Q: What does r2SCAN+D3(BJ) give for C10H2Cl2O2S2 (P21/c) (at 4 GPa)?
A: The volume is 12 Å³/atom.
As measured, C10H2Cl2O2S2 (P21/c) at ambient pressure has a volume of 14.55 Å³/atom (100 K, diffraction).

Q: What does HSE06 give for delafossite AlAgO2 (R-3m) (-2.4% uniaxial strain along [1-100])?
A: The volume is 11 Å³/atom.
Experimentally, unstrained AlAgO2 (P63/mmc) has a volume of 11.09 Å³/atom (diffraction).